Calculated properties

Cu3IrGa8 in Pm-3m / GGA-PBEsol / frequency of the lowest Γ-point optical mode (negative values denote imaginary frequencies): 83.70 1/cm
C4H7I2NS2 in Cc, #9, at 2.5 GPa / PBEsol+D3 / volume per atom: 12.4 A^3/atom; vs measured: C4H7I2NS2 (Cc) at ambient pressure: volume 15.58 Å³/atom (293 K, diffraction)
CaAgTeF in P4/nmm, #129, +0.5% uniaxial strain along [001] / r²SCAN (remark: doubtful) / hole effective mass (harmonic mean over directions): 0.499 m0
Nb2Cr3Mo4 in P-3m1, #164 / GGA-PBEsol (remark: without LO-TO splitting) / highest phonon wavenumber at q = 0 (without LO–TO splitting): 264 1/cm
Pb2Cd2SnSe5 in P-1, at 4 GPa / optB88-vdW / computed direct band gap: 0.965 eV
LaLuAl2O6 in P-3m1 / DD-r2SCANH / computed direct band gap: 6.527 eV / median of the optical transition energies: 12.87 eV
CsGeO6Cl in P312, #149, -1.6% uniaxial strain along [11-20] / HSE / computed E_gap: 4.26 eV
ordered Sn0.8Ge0.2Te in I4/mmm, #139 / PET-OMAD-S (machine-learned potential) / frequency of the lowest Γ-point optical mode (negative values denote imaginary frequencies): -79.83 1/cm
La2Co2PbGe3Si2 in Cm, #8 / MACE-MPA-0 (machine-learned potential) / formation energy: -0.48 eV atom⁻¹
C50H48N6O2 in P-1, #2 / mBEEF (remark: doubtful) / CBM effective mass: 1.59 m0
AgCu2GaSe4 in I-42m / r²SCAN / formation energy: -0.35 eV atom⁻¹
MgAl2O4 in R3m, #160, -2.4% uniaxial strain along [11-20] / HSEsol / volume per atom: 9.1 A^3/atom; vs measured: unstrained MgAl2O4 (Fd-3m): volume 9.45 Å³/atom (diffraction)
Ba3SSe2 in P-3m1, #164, +2% biaxial strain in the (11-20) plane / HSE / strain component in the direction normal to (11-20): -1.387 %
YCuS2 in P3m1, #156 / GGA-PBEsol / hole effective mass (harmonic mean over directions): 0.405 m0 / arithmetic mean of the Voigt and Reuss shear moduli: 37.92 GPa / Hill-averaged Young's modulus: 99.15 GPa / total energy with respect to the C2/m structure: 6.52 meV atom⁻¹ / ν_H: 0.307
2H-CuAlO2 in P63/mmc, #194 / r2SCAN+D3(BJ) / CBM effective mass: 0.71 m0
PtSiGe in I-4, #82 / TM / computed E_gap: 0.00 eV
Co4Cu5Ni in P2/m, #10 / EV93 / density of states N(E) averaged over approximately E_F ± 0.2 eV: 0.937 states/eV per atom / spin polarization around the Fermi energy: -64.11 % / highest spin magnetic moment among all atomic sites: 1.771 μB
MnFeCo3Ni3 in Cccm, +2% biaxial strain in the (001) plane / MACE-MPA-0 (machine-learned potential) / volume per atom: 11.5 A^3/atom
NiPt in Amm2, +1% uniaxial strain along [001] / MS2 / net spin moment: 0.66 μ_B/atom; vs measured: unstrained Ni0.5Pt0.5 (alloy, Fm-3m): saturation moment per atom 0.22 μB (average moment per atom)
CClF3 in Cmc21, #36, at 4 GPa / r2SCAN+D3(BJ) / frequency of the lowest Γ-point optical mode (negative values denote imaginary frequencies): 55.69 1/cm
Au7Ni2 in P-31m / SevenNet-l3i5 (machine-learned potential) / arithmetic mean of the Voigt and Reuss shear moduli: 8.93 GPa / Hill-averaged Young's modulus: 26.09 GPa / c11: 166.2 GPa / c12: 120.4 GPa / c13: 89.00 GPa / c33: 117.0 GPa
ZrTaSe2Te2 in P-3m1 / HSE06+D3(BJ) / frequency of the lowest Γ-point optical mode (negative values denote imaginary frequencies): 36.67 1/cm
Ca2FeN2 in C2/m, #12 / GGA-PBEsol (remark: not the ground state; doubtful: the average over energy may be far from the value at the Fermi level itself, and can even change the other way) / density of states N(E) averaged over approximately E_F ± 0.2 eV: 0.231 states/eV per atom
ScAgHfSe4 in Imma, #74 / PET-MAD-S 1.6 (machine-learned potential) / volume per atom: 25.0 A^3/atom
Sb4Se3 in R-3m / r2SCAN+rVV10 / volume per atom: 28.5 A^3/atom
Ir5Mn in Pm, at 4 GPa / PBEsol+DMFT / largest screened d-shell local moment in the paramagnetic phase: 1.563 μB / highest instantaneous on-site magnetic moment of the d electrons: 2.572 μB / quasiparticle mass enhancement 1/Z: 1.716
Au in I4/mmm, #139 / GGA-PBEsol / volume per atom: 17.1 A^3/atom; vs measured: Au (Fm-3m): volume 16.96 Å³/atom (diffraction)
Y2O2Te in I4/mmm, #139, +2% biaxial strain in the (110) plane, other dimensions held / GGA-PBEsol (remark: without LO-TO splitting) / highest phonon wavenumber at q = 0 (without LO–TO splitting): 508 1/cm
C18H19I2FeN6O3S2 in Cc, #9 / optPBE-vdW / highest spin magnetic moment among all atomic sites: 0.857 μB
Mn2FePb in P4/mmm, #123 / rMS-RPBEl / formation energy: 0.28 eV atom⁻¹
NbNi2Al8 in Immm, #71, +4.5% biaxial strain in the (100) plane, other dimensions held / HSE / density of states N(E) averaged over approximately E_F ± 0.4 eV: 0.242 states/eV per atom / strain energy E_s: 46.06 meV atom⁻¹ / ⟨σ_∥⟩ (tension positive): 9.961 GPa
BaInVF6 in P3m1, #156, spins up-up-down / EV93 / computed E_gap: 0.65 eV